Formula & Symmetry & Method & Remark & Result & experiment \\
\hline
Tl2HgUS4 & P2/m & hybrid DFT (HSE06) & - & calculated least direct gap 1.25 eV; calculated band gap with spin-orbit coupling 0.99 eV; calculated least direct gap with spin-orbit coupling 0.99 eV & - \\
HfSnGe₂O₇ & C2 & hybrid DFT (HSE06) & - & calculated least direct gap 4.11 eV; calculated band gap with spin-orbit coupling 4.04 eV; calculated least direct gap with spin-orbit coupling 4.09 eV & - \\
Na₂CaPd₂O₆ & C2/m & hybrid DFT (HSE06) & - & calculated least direct gap 2.84 eV; calculated band gap with spin-orbit coupling 2.62 eV & - \\
ZnAlPS & R3m & DFT (r2SCAN) & - & calculated least direct gap 2.60 eV & - \\
Na₆O(AsO₄)Br & F4̄3m & DFT (r2SCAN) & - & calculated least direct gap 2.64 eV & - \\
ZrIrZnAl & F-43m & DFT (r2SCAN) & - & calculated least direct gap 1.05 eV; calculated band gap with spin-orbit coupling 0.15 eV & - \\
C₁₁H₁₀Br₂O₃ & P2₁ & hybrid DFT (HSE06) & - & calculated least direct gap 3.32 eV; calculated band gap with spin-orbit coupling 3.24 eV & - \\
cesium hexafluoroniobate & R3̄ & GW (G₀W₀@r²SCAN) & - & calculated least direct gap 10.03 eV; quasiparticle weight at valence top 0.77; quasiparticle weight at conduction bottom 0.83; calculated band gap with spin-orbit coupling 9.98 eV; calculated least direct gap with spin-orbit coupling 10.00 eV & - \\
Ba3BiN & Pm-3m & r²SCAN+rVV10 & - & calculated least direct gap 0.07 eV; calculated band gap with spin-orbit coupling 0.00 eV & - \\
C₁₉H₁₄N₄OS & P1̄ & hybrid DFT (HSE06) & - & calculated least direct gap 2.89 eV; calculated band gap with spin-orbit coupling 2.89 eV & - \\
Rb₆MoP₄ & P6₃mc & hybrid DFT (HSE06) & - & calculated least direct gap 1.35 eV; calculated band gap with spin-orbit coupling 1.13 eV & - \\
Cs3PaCl8 & I-42m & hybrid DFT (HSE06) & - & calculated least direct gap 3.13 eV; calculated band gap with spin-orbit coupling 2.88 eV; calculated least direct gap with spin-orbit coupling 2.88 eV & - \\
DyMo₂SbO₉ & C2/c & hybrid DFT (HSE06) & 4f levels left out & calculated least direct gap 4.27 eV; calculated band gap with spin-orbit coupling 4.21 eV; calculated least direct gap with spin-orbit coupling 4.26 eV & - \\
scandium(III) selenide & Immm & hybrid DFT (HSE06) & - & calculated least direct gap 2.17 eV; calculated band gap with spin-orbit coupling 1.35 eV & Sc2Se3 (Fddd): band gap = 2.13 eV \\
C₁₂H₁₂N₂O₂ & C2/c & hybrid DFT (HSE06) & - & calculated least direct gap 3.68 eV; calculated band gap with spin-orbit coupling 3.62 eV & - \\
PbCd₂O₄ & Pbam & hybrid DFT (HSE06) & - & calculated least direct gap 1.27 eV; calculated band gap with spin-orbit coupling 1.17 eV; calculated least direct gap with spin-orbit coupling 1.28 eV & PbCd2O4 (amorphous): optical gap = 1.8 eV \\
K₂AuP & Cmcm & r²SCAN+rVV10 & - & calculated least direct gap 1.11 eV; calculated band gap with spin-orbit coupling 1.01 eV & - \\
calcium selenite & P2₁/m & hybrid DFT (HSE06) & - & calculated least direct gap 4.81 eV; calculated band gap with spin-orbit coupling 4.81 eV & - \\
zircon-type ZrSiO₄ & - & hybrid DFT (HSE06) & - & calculated least direct gap 6.73 eV; calculated band gap with spin-orbit coupling 6.45 eV & band gap = 6.5 eV (body-centred tetragonal, approximate experimental value) \\
Rb₂HgI₂F₂ & I4/mmm & hybrid DFT (HSE06) & - & calculated least direct gap 3.22 eV; calculated band gap with spin-orbit coupling 2.75 eV; calculated least direct gap with spin-orbit coupling 2.90 eV & - \\
Mn2Ti2O7 & C2/m & hybrid DFT (HSE06) & - & calculated least direct gap 2.09 eV & - \\
Pb₄O(PO₄)₂ & P2₁/c & hybrid DFT (HSE06) & - & calculated least direct gap 4.58 eV; calculated band gap with spin-orbit coupling 4.17 eV; calculated least direct gap with spin-orbit coupling 4.34 eV & - \\
Y₆C₃SeS₂ & C2/m & hybrid DFT (HSE06) & - & calculated least direct gap 0.66 eV; calculated band gap with spin-orbit coupling 0.38 eV; calculated least direct gap with spin-orbit coupling 0.66 eV & - \\
Ag₄TeO₅ & I4/m & hybrid DFT (HSE06) & - & calculated least direct gap 1.01 eV; calculated band gap with spin-orbit coupling 0.86 eV; calculated least direct gap with spin-orbit coupling 0.99 eV & - \\
AgMn(IO3)3 & P-1 & hybrid DFT (HSE06) & - & calculated least direct gap 3.40 eV; calculated band gap with spin-orbit coupling 3.30 eV & - \\
Cu₂MnCl₆ & P2₁/c & r²SCAN+U & - & calculated least direct gap 0.38 eV & - \\
copper chromium diselenide & R3m & hybrid DFT (HSE06) & - & calculated least direct gap 1.68 eV & - \\
RbTi₄O₈ & Cm & hybrid DFT (HSE06) & - & calculated least direct gap 1.20 eV & - \\
CsMnZr6I14 & Cmce & hybrid DFT (HSE06) & - & calculated least direct gap 1.68 eV; calculated band gap with spin-orbit coupling 1.60 eV; calculated least direct gap with spin-orbit coupling 1.66 eV & - \\
AgCd₂GaSe₂S₂ & Cm & hybrid DFT (HSE06) & - & calculated least direct gap 0.98 eV; calculated band gap with spin-orbit coupling 0.96 eV & - \\
Hg₂SnBr₂ & R3̄m & hybrid DFT (HSE06) & - & calculated least direct gap 1.36 eV; calculated band gap with spin-orbit coupling 1.30 eV; calculated least direct gap with spin-orbit coupling 1.30 eV & - \\
GaTaO4 & Pbcn & hybrid DFT (HSE06) & - & calculated least direct gap 4.70 eV; calculated band gap with spin-orbit coupling 4.65 eV; calculated least direct gap with spin-orbit coupling 4.69 eV & GaTaO4 (P2/c): band gap = 4.61 eV (powder, diffuse reflectance) \\